GGA-PBEsol predicts that FeSe [P63/mmc] has a volume of 15 Å3/atom. As measured, it has a volume of 17.02 Å³/atom (diffraction).

GFN1-xTB (tight binding) gives NbWS4 [No. 187] (under biaxial strain of +1% in the (0001) plane) a volume of 17 Å3/atom.

GGA-PBEsol gives TaNbP2 [Imm2] (-0.5% uniaxial strain along [100]) a volume of 15 Å3/atom.

CHGNet 0.3.0 (machine-learned potential) gives Fe2PtNi [Pmm2] a volume of 13 Å3/atom.